Simulation summary

r2SCAN+rVV10 run on orthorhombic TaCo2As3 (space group #62) finished: net magnetic moment μ = 0.00 Bohr magnetons per atom
r2SCAN+rVV10 run on monoclinic Nb2VS9 (space group #11) finished: calculated density = 3.95 g/cm^3, formation energy with respect to competing phases = 18 meV atom⁻¹, cohesive energy E_c = 4.75 eV atom⁻¹, D(E_F) = 0.15 per eV per atom
r2SCAN+rVV10 run on monoclinic InAlSnO5 (space group #10) finished: calculated density = 5.69 g/cm^3, formation energy with respect to competing phases = 47 meV atom⁻¹, cohesive energy E_c = 5.35 eV atom⁻¹
LDA run on orthorhombic CaIr2O5 (space group #58), compare: mixture finished: calculated LDA band gap = 0.00 eV
r2SCAN run on orthorhombic Fe2SBr2 (space group #42) finished: maximum atomic magnetic moment μ_max = 3.34 μ_B, J_s = 0.00 T, energy advantage of parallel spin alignment over the best alternative arrangement = -105 meV per magnetic atom
r2SCAN run on monoclinic Ca3WInAs5 (space group #8), no spin finished: calculated density = 5.25 g/cm^3, cohesive energy E_c = 3.81 eV atom⁻¹, D(E_F) = 0.17 per eV per atom
r2SCAN run on monoclinic Ba4Bi2O9 (space group #14) finished: net magnetic moment μ = 0.00 Bohr magnetons per atom
r2SCAN+rVV10 run on monoclinic AuInMoS4 (space group #4) finished: calculated density = 5.97 g/cm^3, formation energy with respect to competing phases = 67 meV atom⁻¹, cohesive energy E_c = 4.19 eV atom⁻¹
r2SCAN+rVV10 run on monoclinic Ag2Hg2GeO5 (space group #13) finished: calculated density = 8.24 g/cm^3, formation energy with respect to competing phases = 58 meV atom⁻¹, cohesive energy E_c = 3.36 eV atom⁻¹
r2SCAN run on FeRu (space group R-3m) finished: atomic volume = 13.0 A^3/atom
r2SCAN+rVV10 run on monoclinic Ru2WO7 (space group #14) finished: E_f = -1.61 eV atom⁻¹
r2SCAN run on Gd3Ni2Pb (space group Pmmn) finished: E_f = -0.41 eV atom⁻¹
r2SCAN run on tetragonal YSc2Ge (space group #140) finished: atomic volume = 23.4 A^3/atom
r2SCAN run on orthorhombic SrCoMnN2 (space group #59) finished: calculated density = 5.87 g/cm^3, formation energy with respect to competing phases = 97 meV atom⁻¹, cohesive energy E_c = 4.44 eV atom⁻¹, D(E_F) = 0.38 per eV per atom
r2SCAN run on hexagonal Ir2SiO6 (space group #193) (remark: the magnetic order is undecided) finished: net magnetic moment μ = 0.00 Bohr magnetons per atom
r2SCAN+U run on cubic ZnMn3O4 (space group #215) finished: magnetisation with non-collinear order allowed = 0.00 T, net moment per magnetic atom from an unconstrained noncollinear calculation = 0.00 μ_B
r2SCAN+rVV10 run on monoclinic ZnGaTe2I (space group #8) finished: calculated density = 5.36 g/cm^3, formation energy with respect to competing phases = 22 meV atom⁻¹, cohesive energy E_c = 2.73 eV atom⁻¹
r2SCAN+rVV10 run on monoclinic BaYAuSe3 (space group #12) finished: atomic volume = 29.7 A^3/atom
an optimally tuned hybrid run on trigonal Mg2SiO4 (magnesium orthosilicate) (space group #164) finished: calculated band gap = 8.61 eV; vs expt.: Mg2SiO4 (Pnma): optical gap = 8.4 eV (optical absorption and reflectivity)
r2SCAN run on orthorhombic Ta3Fe6ZnGeSb (space group #44) finished: net magnetic moment μ = 0.00 Bohr magnetons per atom
PBEsol run on Fe5SiB2 (space group I4/mcm), (211) surface finished: surface energy γ = 2.87 J m⁻²
r2SCAN run on trigonal Zr2CS2 (space group #164) finished: net magnetic moment μ = 0.00 Bohr magnetons per atom
r2SCAN+rVV10 run on rhombohedral PdGeAs2 (space group #148) finished: net magnetic moment μ = 0.00 Bohr magnetons per atom
r2SCAN run on rhombohedral Cs3Li2Al3TiF18 (space group #160) finished: net magnetic moment μ = 0.00 Bohr magnetons per atom
r2SCAN run on monoclinic YCoHfN3 (space group #12) finished: E_f = -1.21 eV atom⁻¹
r2SCAN run on monoclinic Ce3EuErN5 (space group #8) finished: calculated density = 8.47 g/cm^3, formation energy with respect to competing phases = 19 meV atom⁻¹, D(E_F) = 0.86 per eV per atom
r2SCAN run on tetragonal FeNi4 (space group #87) finished: incompressibility = 211 GPa
r2SCAN run on hexagonal La2Be2GeAs (10-14) surface (space group #186) finished: surface energy γ = 1.11 J m⁻²
PBEsol+DMFT at 600 K with a fixed double counting run on trigonal V3CrRu6Zn2 (space group #164), double counting: fixed, bands: pbesol, kelvin: 600 finished: magnetic-ion contribution to the states at the poorer edge of the DMFT gap (0 if there is no gap or a wide band sets it) = 0.00 %
r2SCAN run on Mg2AsBr (space group I-42d), (100) surface finished: surface energy γ = 0.46 J m⁻²
HSE06 run on monoclinic As2Se3 (arsenic triselenide) (space group #12) finished: calculated band gap = 1.05 eV; vs expt.: As2Se3 (amorphous): optical gap = 1.8 eV (300 K, optical absorption)
r2SCAN+U run on hetaerolite (zinc manganite) finished: calculated band gap = 1.48 eV; vs expt.: band gap = 1.7 eV (spinel, p-type)